Computed values

At the DFT (PBEsol) level, Cu2Fe2AsSb (space group #99) shows a magnetic moment of 0.76 Bohr magnetons per atom.
At the revTPSS level, Co2Cu3 (space group #166) shows a magnetic moment of 0.65 Bohr magnetons per atom.
According to PBE+U, Pb3Cr2Ge4O14 (space group #1) has a magnetic moment of 0.26 Bohr magnetons per atom.
At the PBE+U level, CuZnGe2O6 (space group #146) (remark: doubtful) shows a magnetic moment of 0.10 Bohr magnetons per atom.
According to DFT (PBE), MnFeAs (space group #129) (+0.5% (001) biaxial strain) has a magnetic moment of 0.00 Bohr magnetons per atom.
According to PBE+U, Cs2LiNi3F12 (space group #12) has a magnetic moment of 0.06 Bohr magnetons per atom.
According to r2SCAN meta-GGA, TiNbO4 (space group #119) has a magnetic moment of 0.11 Bohr magnetons per atom.
According to LDA+U, BiMn2ScO6 (space group #146) has a magnetic moment of 0.80 Bohr magnetons per atom.
At the DFT (PBEsol) level, Hf3Mo2CrN6 (space group #156) (+2% [11-20] uniaxial strain) (remark: not the ground state) shows a magnetic moment of 0.17 Bohr magnetons per atom.
At the r²SCAN+rVV10 level, Mn2AsBr (space group #156) (pressure: 4 GPa) shows a magnetic moment of 0.00 Bohr magnetons per atom.
In the lab, MnFe2Ge (alloy, P63/mmc) shows a saturation moment per atom of 1.375 μB (saturation magnetization). According to DFT (PBE), L21 MnFe2Ge (remark: not the ground state) has a magnetic moment of 0.75 Bohr magnetons per atom.
At the DFT (PBE) level, karelianite (divanadium trioxide) shows a magnetic moment of 0.44 Bohr magnetons per atom.
According to r2SCAN meta-GGA, Fe2PtNi9 (space group #123) has a magnetic moment of 1.07 Bohr magnetons per atom.
According to DFT (PBE), V3MoO6 (space group #146) (+2.4% uniaxial deformation along [0001], cell otherwise fixed) (remark: doubtful) has a magnetic moment of 0.31 Bohr magnetons per atom.
In the lab, CdCr2S4 (spinel, Fd-3m) shows a saturation moment per atom of 0.793 μB (single crystal, 4.2 K, vapor transport grown). At the PBEsol+U level, spinel cadmium thiochromite (space group #227) (collinear AFM, moments changing sign from one (001) plane to the next) shows a magnetic moment of 0.00 Bohr magnetons per atom.
According to DFT (PBE), RuCo3Si4 (space group #146) (+1.5% (10-10) biaxial strain) has a magnetic moment of 0.12 Bohr magnetons per atom.
At the r²SCAN+rVV10 level, Pb2FeNbO6 (space group #123) shows a magnetic moment of 0.48 Bohr magnetons per atom.
According to LAK, Bi2RuAlO6 (space group R-3) has a magnetic moment of 0.10 Bohr magnetons per atom.
According to SCAN, Bi2MnFeO6 (space group R3) has a magnetic moment of 0.76 Bohr magnetons per atom.
According to DFT (PBE), Ba4Cd3Mn2As6 (space group #63) has a magnetic moment of 0.01 Bohr magnetons per atom.
According to r2SCAN meta-GGA, manganese metagermanate ilmenite (-1.2% [0001] uniaxial strain) has a magnetic moment of 0.00 Bohr magnetons per atom.
When FeCoPdNi (alloy, Fm-3m) is measured, the saturation moment per atom is 1.453 μB (50 K, isothermal magnetization). According to DFT (PBEsol), FeCoPdNi (space group #47) has a magnetic moment of 1.38 Bohr magnetons per atom.
At the LAK level, CoAg2Al2 (space group #166) (ferromagnetic configuration) shows a magnetic moment of 0.23 Bohr magnetons per atom.
According to LAK, PtMn3 (space group #221) (remark: not the ground state) has a magnetic moment of 3.11 Bohr magnetons per atom.